Hf2SnTeSe4 (P3m1) | HSE06 hybrid DFT | calculated Eg: 0.00 eV
rhombohedral CsGeCl3 | DD-RSH-CAM with spin-orbit coupling | calculated Eg: 2.96 eV
Rb2MnCrF6 (P4/mmm) | r2SCAN+U | calculated Eg: 1.44 eV
TaBr4 (C2/m) | DD-r2SCANH with spin-orbit coupling | calculated Eg: 2.49 eV
Ba2CaMg3P4 (P4_2/mcm) | r2SCAN+rVV10 | calculated Eg: 0.88 eV
Mg2ZnN2 (C2/c) | HSE06 hybrid DFT | calculated Eg: 2.15 eV
Lu3YO6 (C2/m) | HSE06 hybrid DFT | calculated Eg: 5.59 eV
AuS2At (C2/m) | HSE06 hybrid DFT | calculated Eg: 0.14 eV
Si2N3H (Cmc2_1) | DD-r2SCANH | calculated Eg: 7.83 eV
Mn5O8 (C2/m) | r2SCAN+U | calculated Eg: 0.82 eV
Li6AsF3 (Cmcm) | DD-r2SCANH with spin-orbit coupling | calculated Eg: 3.91 eV
PbFCl-type LaSeF | HSE06 hybrid DFT | calculated Eg: 1.99 eV [experimental value: band gap = 2.3 eV (powder, diffuse reflectance)]